## ordered Sn0.5Ge0.5S0.25Se0.75 [Pm], 2D sheet, thickness of 2 layers
HSE06@PBE results
remark: doubtful
ionization potential: 5.02 eV

## SnSSe [Cm], 2D sheet, 1 layer thick
r2SCAN+D3(BJ) results
remark: doubtful
electron affinity: 5.21 eV

## SnCN2H5I2Br [Pm]
LDA results
volume: 18.5 Å³/atom

## ordered In0.8Al0.2P0.6Sb0.4(11-20) surface [R3m], thickness t = 8.6 Å
LDA results
electron affinity: 4.15 eV

## NbH [I4/mmm], (001) surface, 7.9 Å film
PBEsol results
work function: 3.79 eV

## PbSe [Cmcm], 2D sheet, 1 layer thick
rev-vdW-DF2 results
ionization potential: 4.63 eV

## KCs5Cl6 [C2/m]
LDA results
theoretical band gap: 5.07 eV

## c-Si(001) surface, 14.9-Å-thick slab passivated with hydrogen
HSE06@PBE results
theoretical band gap: 1.59 eV
measured: bulk Si (diamond cubic, Fd-3m): band gap = 1.12 eV (300 K, absorptance spectroscopy with Tauc analysis)